DFT results

formula  symmetry  measured  theory  result
θ-CuAl2  I4/mcm  volume = 14.96 Å³/atom (diffraction)  revPBE  V/N 15.2 A^3/atom
NaCl-type CsH  -  a = 6.376 Å (rock salt, X-ray diffraction)  r²SCAN0  lattice parameter a 6.376 Å